PbMg2Se2Te in Immm, +0.75% uniaxial strain along [001] by B3PW91 -> calculated VBM–CBM gap 1.47 eV
bcc argon in Im-3m, No. 229 by GLLB-SC -> calculated VBM–CBM gap 15.33 eV [lab value: Ar (solid, Fm-3m): band gap = 14.17 eV (exciton absorption spectrum)]
gamma-GaSe in R3m, +2.4% uniaxial strain along [1-100], other dimensions held by HSE06+D3 -> calculated VBM–CBM gap 1.63 eV [lab value: unstrained GaSe (R3m): band gap = 2.0 eV]
tetragonal Pd4NiCuGa2 in P4/mmm, No. 123 by hybrid DFT (HSE06) -> calculated VBM–CBM gap 0.00 eV
trigonal Cu2CrGaO4 in P-3m1, No. 164, parallel spin configuration by hybrid DFT (HSE06) -> calculated VBM–CBM gap 2.77 eV [lab value: CuGa0.5Cr0.5O2 (alloy, rhombohedral delafossite, R-3m): band gap = 2.79 eV (film, 300 K, UV-Vis transmittance)]
rhombohedral CrMn3S6 in R-3, No. 148 by DFT (PBEsol) -> calculated VBM–CBM gap 0.00 eV
cubic Ag7Tl in Fm-3m, No. 225 by N12-SX -> calculated VBM–CBM gap 0.00 eV
Mg2CdZn2Se5 in I-4m2 by hybrid DFT (HSE06) -> calculated VBM–CBM gap 2.46 eV
SrCF in C2/m, -4.5% biaxial strain in the (001) plane by GW (G0W0 from HSE06) -> calculated VBM–CBM gap 6.83 eV
AlBN2 in P3m1 by GW (G0W0 from HSE06) -> calculated VBM–CBM gap 6.15 eV
AuPbBi in P3m1 by DFT-LDA -> calculated VBM–CBM gap 0.00 eV
tetragonal AgAlHfSe4 in I-4, No. 82 by hybrid DFT (HSE06) -> calculated VBM–CBM gap 2.68 eV